DFT results

## tetragonal BeCdSe$_{2}$ (I-42d)
r2SCANh results
calculated band gap: 2.87 eV

## GeO2 (I41/amd)
HSE06 results
calculated band gap: 4.49 eV
measured: GeO2 (rutile, P42/mnm): band gap 4.68 eV

## CdZn4Se5 (R3m), on the lattice of CdZn4S5
r2SCAN results
calculated band gap: 1.87 eV
measured: Cd0.2Zn0.8Se (alloy, zincblende, F-43m): band gap 2.37 eV (film, 300 K, spectroscopic ellipsometry)

## SrPdAlSi2 (I-4m2)
BEEF-vdW results
calculated band gap: 0.00 eV

## hexagonal ordered MgTe$_{0.25}$Se$_{0.75}$ (P6$_{3}$mc)
evGW@r2SCAN results
calculated band gap: 4.08 eV

## rhombohedral F (R-3m)
PBEsol+D3 results
calculated band gap: 2.65 eV

## rhombohedral ordered Mg$_{0.4}$Zn$_{0.6}$S$_{0.8}$Se$_{0.2}$ (R3m), lattice fixed to that of Mg$_{2}$Cd$_{3}$S$_{4}$Se
HSE06 results
calculated band gap: 2.28 eV

## monoclinic ordered TiPtS$_{3}$Te$_{0.5}$Se$_{0.5}$ (Cm), lattice fixed to that of Sn$_{2}$Pt$_{2}$S$_{6}$TeSe
HSE06+D3(BJ) results
calculated band gap: 0.45 eV

## RaSrBiAsO6 (R3), on the lattice of BaSrBiAsO6
M11-L results
calculated band gap: 2.43 eV

## 1T-HfS$_{2}$ (P-3m1), +3.6% [1-100]/[11-20] shear strain
DD-RSH-CAM results
calculated band gap: 1.77 eV
measured: unstrained HfS2 (P-3m1): band gap 2.02 eV (300 K, transmittance and thermoreflectance)

## monoclinic ordered Ba$_{0.5}$Sr$_{0.5}$Au$_{2}$AgZn$_{2}$ (C2/m), under 3 GPa pressure
HSE06 results
calculated band gap: 0.00 eV

## trigonal ordered In$_{0.75}$Ga$_{0.25}$P$_{0.5}$As$_{0.5}$ (P3m1)
HSE06 results
calculated band gap: 0.74 eV